Computed values

Compound	Symmetry	System	Functional	Calculated minimum direct band gap [eV]	observed
YAl<sub>2</sub>N<sub>3</sub>	P3m1	-	GW (G0W0 from PBE)	3.589	-
Y2GeSiO7	Cm	+1% uniaxial strain along [001]	HSE06@PBE	6.349	-
GaAl<sub>3</sub>O<sub>6</sub>	R3	-	HSE06@PBE	6.707	GaAl3O6 (alloy, R-3c): band gap = 7.88 eV (film, XPS energy-loss onset)
InAlSb2	Pmc21	-	DFT (LDA)	0.398	-
InGaS<sub>3</sub>	R3c	(0001) plane strained biaxially by -3%	PBEsol+D3(BJ)	0.450	unstrained InGaS3 (P61): band gap = 2.73 eV (imaging spectroscopic ellipsometry)
NaY<sub>2</sub>CuS<sub>4</sub>	Cmcm	ε_[001] = -0.75%, uniaxial	PBE0	2.667	-
ZrSi<sub>2</sub>O<sub>6</sub>	C2	ε_[010] = +3.6%, uniaxial	PBE0@PBE	7.907	-
BaMg<sub>2</sub>Bi<sub>2</sub>	P-3m1	ε_[0001] = +2.4%, uniaxial	HSE06@PBE	1.210	-